Calculated properties

trigonal CsMo3Cl7 [P-31c] by r²SCAN+rVV10 => formation enthalpy -1.44 eV per atom
orthorhombic LaSc2Te4 [Cmcm] by r²SCAN+rVV10 => formation enthalpy -1.57 eV per atom
orthorhombic Cu2SiSeS2 [Imm2] by r²SCAN+rVV10 => formation enthalpy -0.49 eV per atom
Ni2NbSn [Fm-3m] by DFT (r2SCAN) => formation enthalpy -0.20 eV per atom
orthorhombic Pt15HfSe16 [Fmm2] by DFT (r2SCAN) => formation enthalpy -0.41 eV per atom
monoclinic NiCrTe4 [C2/m] by r²SCAN+rVV10 => formation enthalpy -0.28 eV per atom
Co28Al14Si28C [P3], no spin by DFT (r2SCAN) => formation enthalpy -0.40 eV per atom
beta-NaFeO2-type lithium gallium diselenide by DFT (r2SCAN) => formation enthalpy -1.05 eV per atom
Fe3Ni6Ga [P21/m] by DFT (r2SCAN) => formation enthalpy -0.15 eV per atom
hexagonal lutetium trichloride (LuCl3) [P6_3/mmc] by r²SCAN+rVV10 => formation enthalpy -2.50 eV per atom; vs observed: LuCl3 (C2/m): formation enthalpy = -925.9 kJ/mol, or -2.399 eV/atom
rhombohedral CaY3Ir8 [R3m] by DFT (r2SCAN) => formation enthalpy -0.80 eV per atom
shandite-type Ni3In2Se2 by DFT (r2SCAN) => formation enthalpy -0.36 eV per atom
tetragonal NdZnAsO [P4/nmm] by hybrid DFT (HSE06) => formation enthalpy -1.92 eV per atom
tetragonal scandium disilicide (ScSi2) [I4_1/amd] by DFT (r2SCAN) => formation enthalpy -0.50 eV per atom
MgHgF4 [P21/c] by r²SCAN+rVV10 => formation enthalpy -2.74 eV per atom
triclinic Pd8TcSe15 [P1] by r²SCAN+rVV10 => formation enthalpy -0.20 eV per atom
monoclinic Zr15RhSi16 [C2] by DFT (r2SCAN) => formation enthalpy -0.91 eV per atom
tetragonal SrPt3Ge [P4/nmm] by DFT (r2SCAN) => formation enthalpy -0.78 eV per atom
cubic ordered Hg0.25Zn0.75Se [P-43m] by DFT (r2SCAN) => formation enthalpy -0.69 eV per atom
trigonal titanium disulphide (TiS2) [P-3m1] by DFT (r2SCAN) => formation enthalpy -1.50 eV per atom; vs observed: formation enthalpy = -407 kJ/mol (powder, thermochemical tables of Kubaschewski et al.)
orthorhombic MnPd2 [Pnma] by DFT (r2SCAN) => formation enthalpy -0.45 eV per atom
monoclinic strontium magnesium tungstate (Sr2MgWO6) [C2/m] by DFT (r2SCAN) => formation enthalpy -3.03 eV per atom
tetragonal Mg2ZrCu [P4/mmm] by DFT (r2SCAN) => formation enthalpy 0.01 eV per atom
monoclinic CCPSe (CuCrP2Se6) [C2/c] by r²SCAN+rVV10 => formation enthalpy -0.34 eV per atom